Simulation summary

| Formula | Space group | Case | Functional | Remark | Result | experiment |
|---|---|---|---|---|---|---|
| Ba2GaSbO6 | Fm-3m, No. 225 | - | hybrid DFT (HSE06) | doubtful | orientationally averaged effective hole mass (harmonic average) 1.005 m₀ | - |
| NaHf2N3 | P-3m1, No. 164 | - | DFT (r2SCAN) | - | lowest zone-center optical phonon frequency (negative if imaginary) 68.83 cm⁻¹ | - |
| Mn3Co4Ge | I4/mmm | - | DFT-PBEsol | - | ΔE_f -0.12 eV/atom | - |
| RbMg4SbBi2 | P4/mmm, No. 123 | - | HISS | - | theoretical band gap 1.44 eV | - |
| Zn3Se2Te | Imm2 | +1.5% biaxial strain in the (001) plane | DFT (r2SCAN) | - | lowest zone-center optical phonon frequency (negative if imaginary) 62.74 cm⁻¹; average ε_∞ 6.972; directionally averaged long-wavelength refractive index 2.640 | - |
| Sb4Se3 | R-3m, No. 166 | uniaxial strain ∥ [1-100]: +1% | optPBE-vdW | - | E_strain 0.471 meV atom⁻¹; stress along the uniaxial loading direction (positive for tension) 0.523 GPa | - |
| Cs4Na2Li2TeSe3 | Fmm2, No. 42 | - | DFT (r2SCAN) | - | ρ_calc 3.961 g/cm³; mean nearest-neighbor separation 3.135 Å; cell parameter a 9.887 Å; b-axis lattice constant 9.970 Å; c-axis length 16.26 Å; average nearest-neighbor distance around Te (CN = 4) 3.001 Å | - |
| epsilon-tricobalt nitride | - | uniaxial strain ∥ [0001]: +1.5%, transverse dimensions constant | DFT (r2SCAN) | without LO-TO splitting | highest phonon wavenumber at q = 0 (without LO–TO splitting) 538 cm⁻¹ | - |
| AgMnO2 | C2/m, No. 12 | -2% (100) biaxial strain | DFT (r2SCAN) | not the ground state; without LO-TO splitting | highest phonon wavenumber at q = 0 (without LO–TO splitting) 643 cm⁻¹ | - |
| CdZn3Sn2O8 | R-3m | - | DFT-PBEsol | - | ΔE_f -1.40 eV/atom | - |
| BaAuSn | P-6m2, No. 187 | - | DFT (r2SCAN) | - | ΔE_f -0.78 eV/atom | - |
| TaRuNi4 | F-43m, No. 216 | - | MACE-MPA-0 (machine-learned potential) | - | volume per atom 12.3 Å³ per atom | - |
| HfIrCoAl | F-43m, No. 216 | - | r2SCAN-L | - | ΔE_f -0.86 eV/atom | - |
| magnetite (iron(II,III) oxide) | Fd-3m, No. 227 | uniaxial strain ∥ [001]: +1.5% | hybrid DFT (HSE06) | - | volume per atom 10.8 Å³ per atom | unstrained Fe3O4 (Fd-3m): volume = 10.56 Å³/atom (diffraction) |
| bismuth oxytelluride | I4/mmm, No. 139 | -0.8% (110) biaxial strain | DFT (r2SCAN) | without LO-TO splitting | highest phonon wavenumber at q = 0 (without LO–TO splitting) 405 cm⁻¹ | - |
| sphalerite-type cadmium telluride | - | uniaxial strain ∥ [110]: +0.8% | hybrid DFT (HSE06) | - | theoretical band gap 1.47 eV | unstrained CdTe (F-43m): band gap = 1.5 eV (bulk) |